Crystal	Symmetry	Case	Theory	Remark	Result	measured
MgCr2S4	Fd-3m	-	DFT-r2SCAN	-	bulk modulus B 88 GPa	-
tetragonal LiSbS	#129	(201) face	DFT-r2SCAN	-	ionization potential 4.53 eV	-
cubic indium bismuthide	#225	-	r²SCAN+rVV10	-	V/N 30.1 Å³ per atom	InBi (P4/nmm): volume = 29.88 Å³/atom (diffraction)
tetragonal Mg$_5$Au$_4$Ge	#123	-	the RPA on the bulk modulus (on r²SCAN's orbitals)	-	B$_0$ (RPA) 82 GPa	-
monoclinic AgCdInS$_3$	#9	-	r²SCAN+rVV10	-	bulk modulus B 61 GPa	-
monoclinic Na$_2$B$_2$Se$_7$	#15	-	DFT-r2SCAN	-	V/N 24.0 Å³ per atom	volume = 23.54 Å³/atom (diffraction)
orthorhombic AgCoPO$_4$	#62	-	the RPA on the spins' coupling (on r²SCAN+U's orbitals)	-	RPA energy gain of ferromagnetic over antiparallel alignment -6 meV per magnetic atom; RPA superexchange coupling across one anion -1.4 meV	-
tetragonal NdPt$_2$In$_7$	#139	(101) face	r²SCAN+rVV10	-	specific surface energy 1.16 J/m2	-
tetragonal YIr$_2$P	#141	-	DFT-r2SCAN	-	modulus of rigidity 78 GPa; tensile modulus 208 GPa	-
triclinic Ge$_4$SeS$_3$	#2	-	DFT-HSE06	-	theoretical energy gap 1.65 eV	-
Fe6Ga2B	P-3m1	-	DFT-r2SCAN	-	net magnetization 1.59 μ_B/atom	-
tetragonal Cu$_4$NiSe$_4$	#121	-	DFT-r2SCAN	-	V/N 18.7 Å³ per atom	-
tetragonal TaMn$_2$Al$_5$	#139	-	DFT-r2SCAN	-	E$_{form}$ -0.31 eV per atom	-
AlPO4	P21	-	DFT-r2SCAN	-	E$_{form}$ -2.85 eV per atom	AlPO4 (α, berlinite): formation enthalpy = -1733.8 kJ/mol (298.15 K)
In2TeS2	Cc	-	r²SCAN+rVV10	-	V/N 29.1 Å³ per atom	-
Fe3Co4Ga	P4/mmm	-	DFT-PBEsol	-	crystal density 8.84 g/cm3; energy relative to competing phases 8 meV per atom; DOS at E$_F$ 0.50 per eV per atom	-
monoclinic Ag$_2$HgSnSe$_2$S$_2$	#5	(110) face	r²SCAN+rVV10	-	specific surface energy 0.37 J/m2	-
orthorhombic cesium difluorophosphate	#62	-	diffusion Monte Carlo on cohesion (with LDA's fixed nodes, against r²SCAN)	-	ΔE$_{coh}$ (DMC − DFT) 0.04 eV per atom	-
orthorhombic Zr$_3$Se$_4$	#65	-	derived from the RPA on formation and cohesion (on r²SCAN's orbitals)	-	RPA heat of formation per unit mass 1.669 kJ/g	-
monoclinic Na$_6$Ca$_3$U$_2$O$_{12}$	#5	-	DFT-r2SCAN	-	theoretical energy gap 2.15 eV	-
tetragonal LiFeP	#129	non-spin-polarized	DFT-r2SCAN	-	bulk modulus B 84 GPa	-
CoPt3	Pm-3m	-	DFT-r2SCAN	not an altermagnet	current spin polarization along the optimal direction 0.00 %; largest altermagnetic splitting between spin-up and spin-down bands 0.00 eV; average altermagnetic spin splitting 0.000 eV	-
monoclinic Mg$_2$CdTe$_3$	#9	-	G0W0 with spin-orbit coupling	-	theoretical energy gap 3.02 eV	-
monoclinic BaP$_3$	#12	-	DFT-r2SCAN	-	bulk modulus B 46 GPa	-